Calculated properties

Ca₃YMg₄ (No. 123) was studied in r²SCAN, where its volume equals 30.4 Å^3/atom.

Within r²SCAN, La2O2(CO3) (C2/c) is found to have a C11 of 158 GPa, a C12 of 82.8 GPa, a C13 of 87.5 GPa, a C22 of 158 GPa, a C23 of 87.6 GPa and a C33 of 244 GPa.

Within r2SCAN shifted to the HSE06 gap, Cs2CrO4 (Pnma) is found to have a refractive index at 589 nm for light polarized along a of 1.87, a refractive index n_b at 589 nm of 1.87 and a RI at 589 nm (along c) of 1.86. When it is measured, the refractive index is 1.75 (powder, at 589 nm, least principal value, grain immersion in white light) and the refractive index is 1.753 (powder, at 589 nm, middle principal value, grain immersion in white light).

PuAgSn (P63/mmc) was studied in r²SCAN, where its DOS(E_F) equals 1.20 per eV per atom.

LaCuAsP (No. 139) was studied in r²SCAN, where its volume equals 19.8 Å^3/atom.

La₂Pt₈As (No. 38) was studied in r²SCAN, where its first-neighbor distance r(Pt–As) equals 2.32 Å, its minimum Pt–Pt interatomic distance equals 2.66 Å and its first-neighbor distance r(La–Pt) equals 3.05 Å.

MoMnIr₆ (No. 123) was studied in r²SCAN, where its ε_2 at 3 eV excluding the intraband (Drude) term equals 29 and its ε_2 at 5 eV excluding the intraband (Drude) term equals 8.6.

Ba₅SnTe₆ (No. 12) was studied in r2SCAN+rVV10, where its volume equals 41.4 Å^3/atom.

Rb2FeIF6 (I4/mmm) was studied in r2SCAN+U, where its avg. Bader vol. (Rb) equals 30.7 Å3, its avg. Bader vol. (Fe) equals 7.2 Å3, its avg. Bader vol. (I) equals 35.7 Å3 and its avg. Bader vol. (F) equals 17.1 Å3.

Fe₂Ga (No. 189) was studied in r2SCAN + SOC, where its spin magnetisation equals 1.62 T.

RbNbBr₃Cl₃ (No. 160) was studied in r2SCAN+rVV10, where its hole effective mass m_h* in the (001) plane equals 1.4 m₀ and its m_h* (∥ c) equals 2.4 m₀.

BaPdAuBi₂ (No. 11) was studied in r2SCAN+rVV10, where its DOS(E_F) equals 0.39 per eV per atom.